DFT results

Q: What does PBEsol+D3 give for tetragonal Cd2HgSeTe2 [I-4m2]?
A: The shear modulus (Hill average) is 12.68 GPa, the Young's modulus (Hill average) is 35.13 GPa, the elastic constant C11 is 71.67 GPa, the elastic constant C12 is 36.02 GPa, the elastic constant C13 is 46.54 GPa and the elastic constant C33 is 58.74 GPa.

Q: What does MACE-MPA-0 (machine-learned potential) give for HfMo [Cmmm]?
A: The lowest optical phonon at the zone centre (negative if imaginary) is 114.4 cm⁻¹.

Task: estimate the hybrid DFT (HSE06) result for w-BN [P6_3mc] (-1.2% biaxial strain in the (0001) plane).
Answer: theoretical smallest direct gap 10.03 eV
As measured, BN (hexagonal (layered), P63/mmc) has a smallest direct gap of 6.42 eV (film, 300 K, photocurrent excitation spectroscopy).

Task: estimate the DFT-PBEsol result for tetragonal YFe2Si2 [I4/mmm] (-1% biaxial strain in the (001) plane).
Answer: strain normal to the (001) plane 1.031 %

Task: estimate the DFT-PBEsol result for cinnabar-type HgSe [P3_121].
Answer: lattice constant a 4.262 Å, lattice constant c 9.690 Å, density 9.137 g/cm³, mean distance to the nearest neighbour 2.550 Å, shortest distance from Hg to its first shell of neighbours 2.550 Å and longest distance from Hg to its first shell of neighbours 2.550 Å
As measured, HgSe (tiemannite, F-43m) has a density of 8.266 g/cm³.

Q: What does DFT-PBEsol give for triclinic LiBiV4O12 [P-1] (at 10 GPa)?
A: The volume is 11 Å³ per atom.

Task: estimate the PET-OMat-S (machine-learned potential) result for zircon-type LuVO4 (+4.5% uniaxial strain along [001], other dimensions held) (remark: without LO-TO splitting).
Answer: highest zone-center phonon 844 cm⁻¹
Experimentally, unstrained LuVO4 (I41/amd) has a highest zone-centre phonon of 899 cm⁻¹ (Raman).

Task: estimate the DFT-PBE result for MgCdSn2O6 [R3] (+1% biaxial strain in the (0001) plane).
Answer: volume 13 Å³ per atom

Task: estimate the DFT-PBE result for Na2TiWO6 [R3].
Answer: theoretical smallest direct gap 2.252 eV

Task: estimate the PBE+D2 result for cubic Ni3P [Pm-3m].
Answer: density of states within about 0.2 eV of the Fermi level 0.975 states/eV per atom and mean Fermi velocity 2.254 10⁵ m/s

Q: What does DFT (LDA) give for hexagonal CsBa2PCl2 [P-6m2]?
A: The elastic constant C33 is 51.07 GPa, the elastic constant C44 is 15.09 GPa, the Poisson's ratio (Hill average) is 0.304, the longitudinal speed of sound in a polycrystal is 3.395 km/s, the transverse speed of sound in a polycrystal is 1.802 km/s and the elastic Debye temperature is 184.8 K.

Task: estimate the DFT-PBEsol result for rhombohedral Ge4TeSe3 [R3m].
Answer: volume 23 Å³ per atom

Q: What does DFT-PBE give for GaAlN2 [P3m1] (+1% biaxial strain in the (0001) plane)?
A: The strain normal to the (0001) plane is -0.493 %.

Q: What does DFT (r2SCAN) give for trigonal HgZnSeTe [P3m1]?
A: The volume is 29 Å³ per atom.

Q: What does MACE-MPA-0 (machine-learned potential) give for tetragonal Sr2TiMoO6 [I4/m] (-1% biaxial strain in the (110) plane)?
A: The volume is 13 Å³ per atom.

Task: estimate the DFT (r2SCAN) result for orthorhombic PbSi2Ge3 [C222_1] (remark: doubtful: it includes the strain energy of another functional's geometry).
Answer: formation energy 0.2 eV per atom

Q: What does bond-order (force field) give for tetragonal CdZnTe2 [P-4m2]?
A: The volume is 31 Å³ per atom.

Task: estimate the SevenNet-0 (machine-learned potential) result for trigonal TiCrC [P3m1] (remark: without LO-TO splitting).
Answer: highest zone-center phonon 602 cm⁻¹

Q: What does DFT (LDA) give for orthorhombic Cr2OSI2 [Pmm2] (at 3 GPa)?
A: The largest spin moment on one atom is 2.588 μB.

Q: What does rigid-ion Morse (force field) give for monoclinic MgZnGe2O6 [Cm]?
A: The volume is 11 Å³ per atom.

Q: What does DFT-PBE give for monoclinic GaAl2N3 [Cm] (Cm order with 39% unlike pairs)?
A: The theoretical smallest direct gap is 3.109 eV.
In the lab, GaAl2N3 (alloy, P63mc) shows a band gap of 4.87 eV (film, optical transmittance and reflectance).

Task: estimate the MACE-MPA-0+D3(BJ) (machine-learned potential) result for AlGaP2O8 [C2].
Answer: formation energy -2.6 eV per atom

Task: estimate the HSEsol result for rhombohedral EuSrAsI [R3m].
Answer: magnetic moment 1.7 μB per atom

Q: What does revPBE give for trigonal CoNi2Si6 [P-3m1]?
A: The density of states within about 0.2 eV of the Fermi level is 0.209 states/eV per atom.

Q: What does DFT-PBE give for HgZrO2Se [P4/mmm] (remark: doubtful: it includes the strain energy of another functional's geometry)?
A: The formation energy is -1.6 eV per atom.

Task: estimate the DFT (LDA) result for a 2D slab of InI (+1% uniaxial strain in its plane, at right angles to a shortest lattice vector, other dimensions held).
Answer: theoretical smallest direct gap 1.806 eV

Task: estimate the DFT (r2SCAN) result for HfTa4C5 [R-3m] (+1% biaxial strain in the (0001) plane, other dimensions held).
Answer: density of states within about 0.2 eV of the Fermi level 0.259 states/eV per atom

Task: estimate the DFT (r2SCAN) result for Sc2GaAlO6 [R3] (remark: doubtful).
Answer: hole mass (harmonic mean over directions) 1.970 m_e

Q: What does DFT-PBE give for monoclinic NaLi2F3 [P2/m] (+0.5% biaxial strain in the (010) plane)?
A: The electron effective mass is 0.73 electron masses.

Q: What does DFT-PBEsol give for tetragonal NiSi2 [I4/mmm]?
A: The density of states at the Fermi level is 0.569 states/eV per atom, the mean Fermi velocity is 6.307 10⁵ m/s and the energy relative to the fluorite structure is 380.6 meV/atom.

Q: What does DFT-PBEsol give for 3R-CuAlO2?
A: The formation energy is -2.1 eV per atom.

Q: What does SevenNet-l3i5 (machine-learned potential) give for tetragonal AuInAs2 [P4/mmm] (remark: without LO-TO splitting)?
A: The highest zone-center phonon is 160 cm⁻¹.